Computed values

With SevenNet-0+D3(BJ) (machine-learned potential), we obtain for LuNbO4 (P-4m2) an E_f of -3.05 eV atom⁻¹.
With PBE+D3(BJ), we obtain for Mo₂VSnS₈ (P-6m2) an E_f of -0.74 eV atom⁻¹.
With PBE, we obtain for Zr₂Nb₃C₂N₃ (I4mm) ((100) in-plane biaxial strain of -1.5%) a D(E) averaged from about 0.2 eV below to about 0.2 eV above EF of 0.385 states/eV per atom, a total energy per atom referenced to zero strain of 8.245 meV/atom and an average in-plane normal stress (+ tensile, − compressive) of -7.660 GPa.
Calculations on Cd3Ga2O6 (R3m) (+1.5% uniaxial strain along [11-20]) with MACE-MPA-0 (machine-learned potential) yield a total energy per atom referenced to zero strain of 0.368 meV/atom and a σ_uniaxial (tensile > 0) of 0.556 GPa.
With PET-OMat-S (machine-learned potential), we obtain for Y3InC (Pm-3m) (+2.4% biaxial strain in the (110) plane, other dimensions held) a lowest optical phonon frequency at Γ (imaginary shown as negative) of 82.55 cm⁻¹.
With r2SCAN, we obtain for MgCdHg₂Te₄ (Pmm2) (ε_[001] = +0.75%, uniaxial) a computed Eg of 0.63 eV.
Calculations on GeSi3 (P3m1) (at 1.5 GPa) with r2SCAN yield a unit-cell parameter a of 3.846 Å, a c of 25.45 Å, a D_calc of 3.196 g/cm^3, an average distance from each atom to its closest neighbor of 2.360 Å and an average of the 4 shortest interatomic distances from the Ge site of 2.384 Å.
With revPBE, we obtain for WMo2 (Fmmm) a V/N of 16.1 Å³/atom.
Calculations on HgS (P6₃mc) with Stillinger-Weber (force field) yield a V/N of 25.1 Å³/atom. In the lab, HgS (F-43m) shows a volume of 25.05 Å³/atom (diffraction).
Calculations on Hf3ZrN4 (Cmmm) (at 1.5 GPa) with PBE yield a distance from nitrogen to the furthest atom in its first coordination sphere of 2.304 Å and a change in cell volume of -0.560 %.
With LDA, we obtain for TiSe₂O₆ (P2₁/c) ((100) biaxial strain, ε∥ = +3%, ε⊥ = 0) a computed smallest valence-to-conduction band gap at the same k-point of 2.311 eV.
Calculations on ordered Al₀.₅Ga₀.₅P (P-4m2) (ε_[110] = -0.75%, uniaxial) with PBEsol yield a lowest optical phonon frequency at Γ (imaginary shown as negative) of 115.5 cm⁻¹.